Computed values

Within PBEsol, HfGe (Pnma) is found to have a density of 11.71 g/cm³, a mean distance to the nearest neighbour of 2.665 Å, a lattice constant a of 6.899 Å, a lattice constant b of 3.900 Å, a lattice constant c of 5.296 Å and a mean distance from the Ge site to its 9 nearest neighbours of 2.751 Å. As measured, it has a = 7.066 Å (polycrystal, powder X-ray diffraction, on the paper's own axes).

Within r2SCAN, AgSc4AlSe8 (P-42m) is found to have a density of 3.874 g/cm³, a mean distance to the nearest neighbour of 2.491 Å, a lattice constant a of 5.988 Å, a lattice constant c of 11.31 Å and a mean distance from the Sc site to its 4 nearest neighbours of 2.581 Å.

CrAu4Mg3 (I4/mmm) was studied in PBEsol (remark: not the ground state), where its density equals 11.23 g/cm³, its mean distance to the nearest neighbour equals 2.787 Å, its lattice constant a equals 4.518 Å, its lattice constant c equals 13.22 Å and its mean distance from the Cr site to its 8 nearest neighbours equals 2.784 Å.

Within r2SCAN, Cs2Na2NiPdSe4 (Pmm2) is found to have a density of 4.581 g/cm³, a mean distance to the nearest neighbour of 2.768 Å, a lattice constant a of 3.697 Å, a lattice constant b of 7.877 Å, a lattice constant c of 9.867 Å and a mean distance from the Na site to its first shell of neighbours of 3.408 Å.